AuCu3-type ScGa3 / DFT (PBE) / cell volume per atom 17.5 Å3/atom; vs lab value: volume 17.17 Å³/atom (diffraction)
In3GaTe2Se2 (P3m1) / DFT-LDA / cell volume per atom 29.7 Å3/atom
ZnSiSb2 (P3m1, no. 156) / DFT (PBE) / cell volume per atom 29.1 Å3/atom
intermetallic WCu5 (P6322, no. 182) / CHGNet 0.3.0 (machine-learned potential) / cell volume per atom 12.6 Å3/atom